Cd₂Au₄Ca (I4/mmm) by r2SCAN → D_calc 12.30 g cm⁻³, formation energy with respect to competing phases -21 meV atom⁻¹, atomisation energy per atom 3.05 eV/atom, electronic DOS g(EF) 0.27 per eV per atom
alpha-Sr2VO4 (I4/mmm) by Meep, on r2SCAN → extinction ratio of the wire-grid polariser at a wavelength of 248 nm 13.4 dB, transmittance of the wire-grid polariser at a wavelength of 248 nm 58 %
spinel ZnGa2O4 (Fd-3m) by r2SCAN with the gap of HSE06, with independent particles → k (film, λ = 248 nm) 0.16, n_film(248 nm) 2.14
YVO4 (I41/amd) by PBE0 → ε(0) 11.4; vs expt.: static permittivity 9.9 (polycrystal, microwave dielectric measurement)